CsCl2 [C2/m], on the lattice of CsBr2; PBE0; calculated Eg 4.99 eV
Ag2CdSiS4 [I-42m]; HISS; calculated Eg 2.62 eV [lab value: Ag2CdSiS4 (Pmn21): band gap 2.56 eV (powder, diffuse reflectance)]